Crystal, Symmetry, System, lab value, Theory, Result
Mn₂CoSn₃, Cmmm, -, -, DFT (PBEsol), cell length a 5.285 Å; lattice constant b 9.043 Å; c lattice constant 4.387 Å
Ti6Ir5, Cmmm, -, -, r2SCAN meta-GGA, cell length a 4.265 Å; lattice constant b 12.77 Å; c lattice constant 6.346 Å
YSc₃In₂N₆, P2/m, "arsenic substituting for nitrogen (next to 4 In and 2 Sc), 1 of 12 replaced", -, r2SCAN meta-GGA, cell length a 5.884 Å; lattice constant b 3.333 Å; c lattice constant 8.106 Å; avg. dopant–NN distance (6 neighbors) 2.536 Å; ΔV_atom/V_atom 6.624 %
Ag₃CuO₂, R3̄m, "mercury substituting for copper, 1 of 4 replaced", -, r2SCAN meta-GGA, cell length a 6.917 Å; c lattice constant 7.519 Å; avg. dopant–NN distance (2 neighbors) 2.107 Å; ΔV_atom/V_atom 4.390 %
LiScAuAl, F4̄3m, "ytterbium substituting for scandium, 1 of 8 replaced", -, r2SCAN meta-GGA, cell length a 6.432 Å; avg. dopant–NN distance (8 neighbors) 2.804 Å; ΔV_atom/V_atom 1.457 %
Sc₃Ti₂TaN₆, C2/m, "niobium substituting for titanium, 1 of 6 replaced", -, DFT (PBEsol), cell length a 5.321 Å; lattice constant b 9.211 Å; c lattice constant 5.368 Å; avg. dopant–NN distance (6 neighbors) 2.190 Å; ΔV_atom/V_atom 0.652 %
sodalite-type Cd₄Al₆O₁₂Te, -, "silicon substituting for aluminum, 1 of 12 replaced", -, r2SCAN meta-GGA, cell length a 8.992 Å; avg. dopant–NN distance (4 neighbors) 1.634 Å; ΔV_atom/V_atom 0.499 %
zirconium silicate, I4₁/amd, -, "a = 6.604 Å (zircon, tetragonal, single crystal, single-crystal XRD), density 4.65 g/cm³ (zircon, high-type zircon)", HSE06 hybrid DFT, cell length a 6.615 Å; c lattice constant 5.972 Å; mass density 4.660 g/cm^3; mean nearest-neighbour distance 1.708 Å; mean Si–neighbor distance (4 nearest neighbors) 1.622 Å
PuO, R3̄m, -, -, DFT (PBEsol), cell length a 3.376 Å; c lattice constant 8.557 Å
YRhGa, Pnma, -, -, r2SCAN meta-GGA, cell length a 6.796 Å; lattice constant b 4.318 Å; c lattice constant 7.700 Å
MgCd5STe5, P3m1, -, -, r2SCAN meta-GGA, cell length a 4.538 Å; c lattice constant 22.30 Å
rock-salt niobium carbide, Fm3̄m, "bismuth substituting for niobium, 1 of 16 replaced", -, r2SCAN meta-GGA, cell length a 4.525 Å; avg. dopant–NN distance (6 neighbors) 2.348 Å; ΔV_atom/V_atom 2.901 %